We ran DFT (r2SCAN) on the Hf_Ta defect in wolframite-type ScTaO4 (P2/c, no. 13) (1 in 4) and found that its computed maximum gap around the Fermi energy is 4.491 eV and its computed E_LUMO − E_HOMO is 0.000 eV.
When a (100)-oriented surface of TiCoAl (I4mm, no. 107) (7.0 Å film) is calculated with hybrid DFT (HSE06), the electron work function is 3.90 eV.
We ran DFT (PBEsol) on a (10-10)-oriented surface of Ti6N2O (P-31m, no. 162) (13.4 Å film) and found that its γ_surf is 2.83 J m⁻².
We ran r2SCAN+D3(BJ) on a (110)-oriented surface of TiRuPtAl (P4mm, no. 99) (6.6 Å film) and found that its electron work function is 4.76 eV.
We ran r2SCAN+SOC on a (001)-oriented surface of ZrCuSi (Pnma, no. 62) (7.2 Å film) and found that its N(E) within ~0.2 eV of EF is 0.738 states/eV per atom.
When SrAs (Immm, no. 71) is calculated with OFR2, the computed energy band gap is 0.00 eV.
We ran hybrid DFT (HSE06) on TiAl2 (Pmmn, no. 59) (remark: doubtful: it includes the strain energy of another functional's geometry) and found that its ΔHf is -0.22 eV/atom.
When fcc NpH2 is calculated with DFT (PBEsol) (remark: not the ground state), the lattice constant a is 5.145 Å, the volumetric mass density is 11.66 g/cc, the avg. NN distance rNN is 2.228 Å and the average bond length from Np to its 8 closest atoms is 2.228 Å. In the lab, it shows a = 5.343 Å and a density of 10.41 g/cm³ (fluorite).
We ran hybrid DFT (HSE06) on a (110)-oriented surface of α-LiMgN (F-43m, no. 216) (8.8 Å film) and found that its computed energy band gap is 2.26 eV. Measurements on bulk LiMgN (alloy, Fm-3m) find a band gap of 3.2 eV (photoacoustic spectroscopy).
When Ba substituting for La in SrLa2O4 (Cmcm) (12.5% Ba) is calculated with DFT (PBEsol), the net magnetic moment of the simulation cell (spin only) is 1.002 Bohr magnetons and the largest local magnetic moment (spin contribution) is 0.121 Bohr magnetons.
When a (110)-oriented surface of InGaSb2 (Pmc21, no. 26) (11.6 Å film) is calculated with hybrid DFT (HSE06), the computed energy band gap is 1.11 eV. When bulk Ga0.5In0.5Sb (alloy, F-43m) is measured, the band gap is 0.34 eV.
We ran r2SCANh on the H_O defect (4-fold site) in perovskite YVO3 (Pnma, no. 62) (1 in 24) (remark: doubtful) and found that its computed maximum gap around the Fermi energy is 0.564 eV. As measured, undoped YVO3 (orthorhombic perovskite, G-type spin and C-type orbital order, Pnma) has a band gap of 1.5 eV (single crystal, 10 K, reflectivity with Kramers-Kronig analysis).
We ran DFT (r2SCAN) on Ba4AgGe (C2/c, no. 15) and found that its separation of the closest pair of atoms is 3.359 Å.
When Zr2V3Pt (P63/mmc, no. 194) is calculated with HSE12, the N(E) within ~0.4 eV of EF is 0.496 states/eV per atom.
We ran HISS on the Mn_Cu defect (site 1 of 2) in ZrCu6Ga6 (Immm, no. 71) (16.7% Mn) and found that its N(E) within ~0.4 eV of EF is 0.218 states/eV per atom, its spin polarisation near the Fermi level is -12.80 %, its net magnetic moment of the simulation cell (spin only) is 4.242 Bohr magnetons and its largest local magnetic moment (spin contribution) is 4.142 Bohr magnetons.
When TiPdAu2 (Pmmn, no. 59) is calculated with PET-OMat-S (machine-learned potential) (remark: without LO-TO splitting), the highest optical phonon frequency at Γ is 202 cm-1.